crystal, symmetry, system, theory, remark, result, experimental value
Ir3Co7, P3m1, at 5 GPa, r2SCAN, -, net spin moment 1.36 μB per atom, -
WMoSe4, P-6m2, "+1.6% biaxial strain in the (0001) plane, other dimensions held", PBE+D3(BJ), -, average distance from each atom to its closest neighbor 2.543 Å; minimum distance from W to its nearest neighbors 2.547 Å; longest center-to-vertex distance in the W coordination polyhedron 2.547 Å, -
FePtPdNi, "Pmmm, No. 47", "biaxially strained by -3.6% in the (010) plane, cell otherwise fixed", BLYP, -, net spin moment 1.12 μB per atom, -
Y₂ZnO₄, "R3m, No. 160", -, PBE, -, mean atomic volume 14.8 Å3/atom, -
TiSe₂, "P3̄m1, No. 164", in the unit cell of TiS₂, PBE+D3(BJ), -, DOS near EF (about ±0.2 eV) 0.319 states/eV per atom; average Fermi velocity 4.988 10⁵ m/s, -
LaScSi₂O₇, "C2, No. 5", -, MACE-MPA-0+D3(BJ) (machine-learned potential), -, mean atomic volume 12.8 Å3/atom, -
Se, C2/m, -, PBE, doubtful, DOS near EF (about ±0.2 eV) 0.173 states/eV per atom, -
Hf3ZrS8, P-4m2, -, PBE, without LO-TO splitting, highest phonon wavenumber at q = 0 (without LO–TO splitting) 372 cm⁻¹, -
monoclinic Na₃ScF₆, -, "biaxially strained by +2% in the (001) plane, cell otherwise fixed", r2SCAN, -, calculated electronic band gap 7.65 eV, -
zinc-blende GaN, F-43m, -, LDA, -, mean atomic volume 11.5 Å3/atom, GaN (P63mc): volume 11.52 Å³/atom (diffraction)
Sr₂TiSnO₆, "P4/mmm, No. 123", -, PBE, -, elastic constant C33 295.4 GPa; elastic constant C44 91.32 GPa, -
Ga₂NCl, "P6̄m2, No. 187", under an applied pressure of 4 GPa, rev-vdW-DF2, -, volume change -12.01 %, -
VMoS4, -, "sheet, on the lattice of WMoS4", PBE, -, workfunction 5.93 eV, -
MgZnO₂, "Cm, No. 8", under biaxial strain of +1.5% in the (001) plane, PET-OMAD-S+D3(BJ) (machine-learned potential), -, mean atomic volume 11.8 Å3/atom, -
Cr3Si, Fm-3m, +1% biaxial strain in the (110) plane, PBEsol, -, net spin moment 0.28 μB per atom, -
Au₃Mg₂, "P3̄m1, No. 164", -, PBE, -, DOS near EF (about ±0.2 eV) 0.331 states/eV per atom, -
Hf₂GeSn, "R3m, No. 160", -, PBEsol, -, mean atomic volume 21.8 Å3/atom, -
Sr₂HfSnO₆, "P4/m, No. 83", under an applied pressure of 4 GPa, RPBE, -, mean atomic volume 13.8 Å3/atom, -
AgSnF₆, "P1̄, No. 2", -, PET-MAD-S 1.6 (machine-learned potential), -, mean atomic volume 14.6 Å3/atom, volume 14.73 Å³/atom (diffraction)
LiCrS₂, "C2/m, No. 12", under biaxial strain of -0.8% in the (001) plane, r2SCAN, -, maximum site-projected spin moment 2.859 μ_B, "unstrained LiCrS2 (P-3m1): ordered moment 2.26 μB (for Cr, powder neutron diffraction)"
Ti8C5, R-3m, -, PBEsol, -, E_form -0.80 eV/atom, -
GaAl₂BN₄, "Pmm2, No. 25", -, LDA, -, calculated electronic band gap 2.68 eV, -
Ru2Ni3Si10, I4/mmm, -, PET-OMat-S (machine-learned potential), -, isotropic shear modulus μ (Hill approximation) 36.00 GPa; Hill-averaged Young's modulus 100.4 GPa; elastic constant C11 197.6 GPa; elastic constant C12 126.1 GPa; elastic constant C13 146.4 GPa; elastic constant C33 197.2 GPa, -
Ni₂PClBr₂, -, "atomically thin sheet, uniaxial ΔL/L0 = +3% along the in-plane direction orthogonal to a shortest lattice vector", RPBE, doubtful, workfunction 5.71 eV, -